Calculated properties

Experiment gives Zn2PN3 (Cmc21) an optical gap of 3.7 eV (at an unstated temperature, by diffuse reflectance spectroscopy, on a powder). Within DFT-LDA, substitutional Sb on the P site (Sb_P) in wurtzite-derived Zn2PN3 (25% Sb doping) is found to have a computed largest energy gap near the Fermi level of 1.959 eV and a computed E_LUMO − E_HOMO of 1.959 eV.
Neutral Sc on the In site (Sc_In) (site 2 of 3) in Sc3In3AlN7 (No. 160) (calculated in a cell of 42 atoms) was studied in DSH, where its computed largest energy gap near the Fermi level equals 2.612 eV and its computed E_LUMO − E_HOMO equals 2.612 eV.
Within DFT (PBEsol), substitutional Ga on the B site (Ga_B) in Rb3BAs2 (No. 15) (25% Ga doping) is found to have a computed largest energy gap near the Fermi level of 1.240 eV and a computed E_LUMO − E_HOMO of 1.240 eV.
Within r2SCAN meta-GGA, substitutional As on the P site (As_P) in ordered In0.5Ga0.5P0.5Sb0.5 (No. 24) (1-in-8 replacement) is found to have a computed largest energy gap near the Fermi level of 0.576 eV and a computed E_LUMO − E_HOMO of 0.576 eV.
Within HSE06 hybrid DFT, substitutional O on the S site (O_S) (site 4 of 4) in K4PdP2S8 (No. 2) (1-in-16 replacement) is found to have a computed largest energy gap near the Fermi level of 2.835 eV and a computed E_LUMO − E_HOMO of 2.835 eV.
stannite Cu2ZnSnS4 was studied in B3PW91, where its computed largest energy gap near the Fermi level equals 1.473 eV and its computed E_LUMO − E_HOMO equals 1.473 eV.
A neutral Tl-on-K antisite in K2TlCl3 (Immm) (30-atom cell) was studied in DFT-LDA, where its computed largest energy gap near the Fermi level equals 3.605 eV and its computed E_LUMO − E_HOMO equals 3.605 eV.
Within RS-DDH, Mg2Cd2Se3Te (C2) is found to have a computed largest energy gap near the Fermi level of 2.604 eV and a computed E_LUMO − E_HOMO of 2.604 eV.